First-principles data

| formula | symmetry | system | theory | remark | result | observed |
|---|---|---|---|---|---|---|
| InAlS<sub>2</sub>Se | Cmc2<sub>1</sub>, orthorhombic | - | LDA | doubtful: it includes the strain energy of another functional's geometry | formation energy from the elements -0.88 eV/atom | - |
| Hf<sub>3</sub>S<sub>5</sub>Te | P3m1, trigonal | +4.5% [11-20]/[0001] shear strain | OFR2 | - | calculated band gap 0.00 eV | - |
| VPt<sub>3</sub> | I4/mmm, tetragonal | using the VAg<sub>3</sub> cell parameters | r²SCAN | - | density of states within about 0.2 eV of the Fermi energy 0.999 states/eV per atom; mean carrier speed at the Fermi energy 3.223 10⁵ m/s; electron spin polarization in an energy window around E<sub>F</sub> 51.73 %; largest atomic spin magnetic moment 1.921 μ_B; orbital magnetic moment μ<sub>L</sub> of the most magnetic species 0.066 μ_B | unstrained VPt3 (phase not stated): ordered moment 1 μB (for V, 1.7 K, atomically ordered) |
| YAu2Ga2 | P4/nmm | - | GGA-PBEsol | - | calculated band gap 0.00 eV | - |
| FeN | F-43m, cubic | using the ZnN cell parameters | GGA-PBEsol | - | incompressibility 86 GPa | unstrained FeN (P63/mmc): bulk modulus 185 GPa (single crystal, single-crystal synchrotron XRD in a diamond anvil cell) |
| LuInS<sub>3</sub> | Cmc2<sub>1</sub>, orthorhombic | - | rev-vdW-DF2 | - | average volume per atom 24.9 Å³/atom | - |
| Cu<sub>2</sub>SiSe<sub>3</sub> | Cm, monoclinic | Cm-type ordering | r²SCAN | - | density of states within about 0.4 eV of the Fermi energy 0.253 states/eV per atom; relative energy vs. Cc ordering 103.6 meV per atom | - |
| Co<sub>2</sub>NiAg<sub>3</sub> | P3m1, trigonal | biaxially strained by +2% in the (0001) plane, cell otherwise fixed | OFR2 | - | magnetic moment 0.71 Bohr magnetons per atom | - |
| Cs2Ca2PAs | I-4m2 | - | vdW-DF-cx | doubtful: it includes the strain energy of another functional's geometry | relative energy vs. P4mm ordering -0.320 meV per atom | - |
| Fe<sub>2</sub>Ga<sub>2</sub>O<sub>5</sub> | P-3m1, trigonal | ferromagnetic (11-20) planes stacked antiferromagnetically | LDA | - | density of states within about 0.4 eV of the Fermi energy 0.655 states/eV per atom; largest atomic spin magnetic moment 3.519 μ_B | - |
| VMo<sub>3</sub>Se<sub>5</sub>Te<sub>3</sub> | P3m1, trigonal | - | rVV10 | - | average volume per atom 23.1 Å³/atom | - |
| YCu<sub>3</sub>P<sub>2</sub> | P-3m1, trigonal | - | r²SCAN | - | formation energy from the elements -0.65 eV/atom | - |
| LaNi4Al3 | R-3m | - | PET-OMat-S (machine-learned potential) | - | average volume per atom 15.2 Å³/atom | - |
| CrTa<sub>2</sub>CN<sub>2</sub> | I4/mmm, tetragonal | - | HISS | - | largest atomic spin magnetic moment 2.898 μ_B | - |
| KGeVCl6 | C2 | spins up-down-up-down | r²SCAN | - | calculated band gap 0.19 eV | - |
| BaPtSi<sub>3</sub> | I4mm, tetragonal | -3% biaxial strain parallel to (001) | revTPSS | - | calculated band gap 0.00 eV | unstrained BaPtSi3 (BaNiSn3 type, I4mm): band gap 0 eV (a metal, no gap) |
| Ti<sub>2</sub>TaC | P6<sub>3</sub>/mmc, hexagonal | at 5 GPa | GGA-PBEsol | - | average volume per atom 13.6 Å³/atom | - |
| LaLuO<sub>3</sub> | P3m1, trigonal | - | r²SCAN | - | softest optical mode frequency at q = 0 (negative if unstable) 103.9 1/cm | - |
| Nb<sub>2</sub>WRe<sub>5</sub> | Imm2, orthorhombic | - | r²SCAN | - | ρ<sub>calc</sub> 17.29 g/cm3; average distance from each atom to its closest neighbor 2.687 Å; cell length a 3.140 Å; unit cell dimension b 4.424 Å; c lattice constant 17.98 Å; average distance from the Re site to its 8 nearest neighbors 2.730 Å | - |
| Mn<sub>2</sub>NiZnC | P4/mmm, tetragonal | magnetic configuration: parallel | BEEF-vdW | - | average volume per atom 11.4 Å³/atom | - |
| LaYScGaC | Pmmm, orthorhombic | -0.8% biaxial strain parallel to (001) | r²SCAN | - | calculated band gap 0.00 eV | - |
| C6H14O5 | C2 | at 3 GPa | HSE06+D3 | - | calculated band gap 7.69 eV | - |
| Ba<sub>2</sub>Cu<sub>2</sub>Cr<sub>2</sub>TeS<sub>5</sub> | Pm, monoclinic | - | r²SCAN | - | Debye temperature (elastic) 301.5 K | - |
| IrCuO<sub>4</sub> | Cmmm, orthorhombic | - | PBEsol+DMFT | - | largest lasting magnetic moment of any d shell in the paramagnetic regime 0.008 μ_B; maximum short-time (τ = 0) d-shell moment 0.360 μ_B; quasiparticle mass renormalization 1.001 | - |